{"compound": "calcium rhodium phosphide CaRh₂P₂", "space_group": "I4/mmm", "method": "GGA-PBEsol", "remark": "without LO-TO splitting", "highest-frequency Γ mode without LO–TO splitting [cm^-1]": 424}
{"compound": "rock-salt scandium antimonide", "space_group": "Fm-3m", "system": "at 3 gigapascals", "method": "GGA-PBEsol", "remark": "without LO-TO splitting", "highest-frequency Γ mode without LO–TO splitting [cm^-1]": 237}
{"compound": "Pb3CdS4", "space_group": "R-3m", "method": "PET-OMAD-S (machine-learned potential)", "remark": "without LO-TO splitting", "highest-frequency Γ mode without LO–TO splitting [cm^-1]": 235}
{"compound": "gallium aluminum nitride GaAlN₂", "space_group": "P3m1", "method": "GGA-PBEsol", "remark": "without LO-TO splitting", "highest-frequency Γ mode without LO–TO splitting [cm^-1]": 767}
{"compound": "antifluorite sodium telluride", "system": "at 4.5 gigapascals", "method": "GGA-PBEsol", "remark": "without LO-TO splitting", "highest-frequency Γ mode without LO–TO splitting [cm^-1]": 200}
{"compound": "TaIr₂Al intermetallic", "space_group": "P4/mmm", "method": "r²SCAN", "remark": "without LO-TO splitting", "highest-frequency Γ mode without LO–TO splitting [cm^-1]": 364}
{"compound": "tantalum hafnium carbide Ta₃HfC₄", "space_group": "P4/mmm", "method": "r²SCAN", "remark": "without LO-TO splitting", "highest-frequency Γ mode without LO–TO splitting [cm^-1]": 636}
{"compound": "zinc-blende ZnS", "space_group": "F-43m", "method": "GGA-PBEsol", "remark": "without LO-TO splitting", "highest-frequency Γ mode without LO–TO splitting [cm^-1]": 280, "expt.": "highest zone-centre phonon 277 cm⁻¹ (Raman scattering at room temperature)"}
{"compound": "Mg2SSe", "space_group": "P-4m2", "method": "GGA-PBEsol", "remark": "without LO-TO splitting", "highest-frequency Γ mode without LO–TO splitting [cm^-1]": 326}
{"compound": "TiVSiGe", "space_group": "Cmm2", "method": "PET-OMAD-S (machine-learned potential)", "remark": "without LO-TO splitting", "highest-frequency Γ mode without LO–TO splitting [cm^-1]": 394}
{"compound": "FeSi-type osmium monosilicide", "space_group": "P2₁3", "method": "GGA-PBE", "remark": "without LO-TO splitting", "highest-frequency Γ mode without LO–TO splitting [cm^-1]": 467}
{"compound": "AlWCO", "space_group": "P3m1", "method": "GGA-PBEsol", "remark": "without LO-TO splitting", "highest-frequency Γ mode without LO–TO splitting [cm^-1]": 856}